In2PAs (space group P-4m2), at 4 GPa by GGA-PBE -> lattice constant a 4.206 angstrom, cell parameter along the c axis 5.935 angstrom, theoretical density 5.306 g/cm^3, average distance from each atom to its closest neighbor 2.559 angstrom, shortest center-to-vertex distance in the P coordination polyhedron 2.544 angstrom, distance from phosphorus to the furthest atom in its first coordination sphere 2.544 angstrom
ZnGaAlO4 (space group Imma) by r²SCAN -> lattice constant a 5.760 angstrom, b-axis lattice constant 5.835 angstrom, cell parameter along the c axis 8.219 angstrom, theoretical density 5.436 g/cm^3, average distance from each atom to its closest neighbor 1.932 angstrom
Li2SiO3 (space group #36) by r²SCAN -> lattice constant a 9.364 angstrom, b-axis lattice constant 5.356 angstrom, cell parameter along the c axis 4.642 angstrom, theoretical density 2.567 g/cm^3, average distance from each atom to its closest neighbor 1.718 angstrom, shortest center-to-vertex distance in the O coordination polyhedron 1.596 angstrom; vs measured: a = 9.36, b = 5.395, c = 4.675 Å (diffraction, on the paper's own axes), density 2.52 g/cm³ (298 K)
Cd3B2Ge3C2 (space group #187), at p = 1.5 GPa by r²SCAN -> lattice constant a 3.588 angstrom, cell parameter along the c axis 13.79 angstrom, theoretical density 6.487 g/cm^3, average distance from each atom to its closest neighbor 2.191 angstrom, shortest center-to-vertex distance in the B coordination polyhedron 2.168 angstrom, distance from boron to the furthest atom in its first coordination sphere 2.168 angstrom
BiNbO4 (space group P-1) by r²SCAN -> lattice constant a 5.544 angstrom, b-axis lattice constant 7.652 angstrom, cell parameter along the c axis 7.969 angstrom, theoretical density 7.365 g/cm^3, average distance from each atom to its closest neighbor 1.976 angstrom; vs measured: a = 5.538, b = 7.618, c = 7.932 Å (single crystal, single-crystal X-ray diffraction, on the paper's own axes); BiNbO4 (phase not stated): density 7.297 g/cm³ (from XRD lattice parameters)
ordered Hf1.5Zr1.5O (space group #5), -2% equibiaxial strain in (001) by GGA-PBEsol -> lattice constant a 9.412 angstrom, b-axis lattice constant 5.436 angstrom, cell parameter along the c axis 5.203 angstrom, theoretical density 10.49 g/cm^3, average distance from each atom to its closest neighbor 2.215 angstrom, shortest center-to-vertex distance in the O coordination polyhedron 2.200 angstrom
PbBr2 (space group #136), -1% equibiaxial strain in (001) by GGA-PBEsol -> lattice constant a 6.979 angstrom, cell parameter along the c axis 4.575 angstrom, theoretical density 5.470 g/cm^3, average distance from each atom to its closest neighbor 2.984 angstrom, shortest center-to-vertex distance in the Br coordination polyhedron 2.984 angstrom, distance from bromine to the furthest atom in its first coordination sphere 3.006 angstrom; vs measured: unstrained PbBr2 (orthorhombic, Pnma): density 6.69 g/cm³ (298 K)
K2NaScF6 (space group #123), -0.8% equibiaxial strain in (110) by GGA-PBE -> lattice constant a 6.122 angstrom, cell parameter along the c axis 4.244 angstrom, theoretical density 2.715 g/cm^3, average distance from each atom to its closest neighbor 2.237 angstrom, shortest center-to-vertex distance in the Sc coordination polyhedron 1.987 angstrom, distance from scandium to the furthest atom in its first coordination sphere 2.122 angstrom